Calculated properties

We ran DFT-PBE on Si4Ge3Sn (Pm, No. 6) and found that its lattice constant a is 6.630 Å, its lattice constant b is 4.014 Å, its lattice constant c is 6.983 Å, its density is 4.012 g/cm³, its mean distance to the nearest neighbour is 2.433 Å and its β of the conventional cell is 90.01 °.

We ran PBE+U on Sr4V6O13 (I-43m) and found that its lattice constant a is 9.558 Å.

We ran DFT-PBEsol on TiSe (Pnma) (+1.6% uniaxial strain along [100]) and found that its lattice constant a is 6.504 Å, its lattice constant b is 3.394 Å, its lattice constant c is 6.123 Å, its density is 6.233 g/cm³, its mean distance to the nearest neighbour is 2.521 Å and its shortest distance from Se to its first shell of neighbours is 2.521 Å. When TiSe (Pnma) is measured, a = 6.462, b = 3.494, c = 6.222 Å (X-ray diffraction, on the paper's own axes).

When FePt2Ni (P4/mmm, No. 123) (-1.2% uniaxial strain along [001]) is calculated with DFT-PBE, the lattice constant a is 2.731 Å, the lattice constant c is 7.314 Å, the density is 15.36 g/cm³, the mean distance to the nearest neighbour is 2.658 Å, the shortest distance from Ni to its first shell of neighbours is 2.656 Å and the longest distance from Ni to its first shell of neighbours is 2.731 Å. Experimentally, unstrained FePt2Ni (ferronickelplatinum, P4/mmm) has a = 3.871, c = 3.635 Å and a density of 15.39 g/cm³ (calculated from X-ray cell).

When K3Mn2FeF9 (P63/mmc, No. 194) is calculated with PBE+U, the lattice constant a is 6.073 Å and the lattice constant c is 14.81 Å.

When Hf2Zr2NbC3N2 (Imm2, No. 44) (-4.5% biaxial strain in the (100) plane) is calculated with DFT-r2SCAN, the lattice constant a is 3.346 Å, the lattice constant b is 4.364 Å, the lattice constant c is 15.49 Å, the density is 10.22 g/cm³, the mean distance to the nearest neighbour is 2.182 Å and the shortest distance from N to its first shell of neighbours is 2.182 Å.

When Sc3Al2N5 (R-3m, No. 166) (-4.5% biaxial strain in the (0001) plane) is calculated with DFT-PBEsol, the lattice constant a is 2.921 Å, the lattice constant c is 37.77 Å, the density is 4.621 g/cm³, the mean distance to the nearest neighbour is 2.082 Å, the shortest distance from Sc to its first shell of neighbours is 2.153 Å and the longest distance from Sc to its first shell of neighbours is 2.155 Å.

We ran DFT-PBEsol on InAuO (Cmme, No. 67) (at 15 GPa) and found that its lattice constant a is 7.236 Å, its lattice constant b is 8.537 Å, its lattice constant c is 3.019 Å, its density is 11.68 g/cm³, its mean distance to the nearest neighbour is 2.088 Å and its mean distance from the Au site to its 2 nearest neighbours is 2.022 Å.